* cubic magnesium peroxide, Sb at the Mg position, 1 in 16: DFT (r2SCAN) computed widest gap near the Fermi level 1.608 eV, computed gap between filled and empty levels 0.000 eV; vs experiment: MgO2 (Pa-3): optical gap 4.41 eV (nanostructure, UV-Vis absorption)